First-principles data

Calculations on tetragonal BaO2 (space group I4/mmm) (-1.5% uniaxial strain along [110]) with r2SCAN yield a cell volume per atom of 16.5 Å³/atom. In the lab, unstrained BaO2 (I4/mmm) shows a volume of 16.52 Å³/atom (diffraction). With PBEsol, we obtain for RuRhCo₂ (space group Cmmm) (biaxially strained by +1.6% in the (001) plane) a cell volume per atom of 12.1 Å³/atom.